Computed values

Q: What does SevenNet-l3i5 (machine-learned potential) give for AlIn3Bi4 (space group P-43m) (remark: without LO-TO splitting)?
A: The maximum zone-center phonon frequency (no LO-TO splitting) is 182 cm-1.

Task: estimate the DFT (PBE) result for MgCdSn2O6 (space group R3) ((11-20)-plane biaxial strain: -0.75%).
Answer: lattice parameter along the a axis 5.432 Å, lattice parameter c 14.54 Å, crystallographic density Dx 6.263 g/cm^3, avg. NN distance rNN 2.087 Å, shortest Mg–neighbor distance in the first coordination shell 2.090 Å and first-shell Mg bond distance (max.) 2.225 Å

Q: What does DFT (PBE) give for Pt4Ni4GeSi7 (space group Pm) ((001)-plane biaxial strain: -2.4%)?
A: The density of states within about 0.4 eV of the Fermi energy is 0.315 states/eV per atom, the E_strained − E_unstrained is 16.24 meV per atom and the average in-plane stress (tensile positive) is -7.849 GPa.

Task: estimate the DFT (PBEsol) result for Ti4Cr4CN7 (space group Amm2).
Answer: average volume per atom 9 Å³ per atom

Q: What does SevenNet-0 (machine-learned potential) give for HfNbRu2Mo4 (space group P4/mmm)?
A: The enthalpy of formation is -0.1 eV/atom.

Q: What does DFT (r2SCAN) give for MoAg (space group Cmmm) (uniaxially strained by -1.2% along [100])?
A: The calculated Eg is 0.0 eV.

Q: What does DFT (PBE) give for Li4AgF5 (space group R-3m) ((0001)-plane biaxial strain: +1%)?
A: The average electron effective mass is 1.62 m_e.

Q: What does PET-MAD-S 1.6 (machine-learned potential) give for YRu3Si2 (space group P6/mmm) ((10-10)-plane biaxial strain: -1.5%)?
A: The average volume per atom is 16 Å³ per atom.

Q: What does LAK give for TaNbN2 (space group P-6m2) (+2% biaxial strain in the (0001) plane)?
A: The density of states within about 0.2 eV of the Fermi energy is 0.175 states/eV per atom and the average band velocity magnitude at EF is 4.499 10⁵ m/s.

When ZnGa2Se4 (I-4) is measured, the band gap is 2.47 eV (powder, 295 K, diffuse reflectance).
Q: What does GLLB-SC give for defect chalcopyrite ZnGa2Se4 (space group I-4)?
A: The calculated Eg is 2.6 eV.

Q: What does HSE06@PBE give for MgZnSn2O6 (space group Pm) (uniaxially strained by +0.5% along [010])?
A: The calculated minimum direct band gap is 2.091 eV.

Q: What does PBE0 give for Mg2SnSiO6 (space group R3) ((0001)-plane biaxial strain: +3%)?
A: The calculated Eg is 5.2 eV.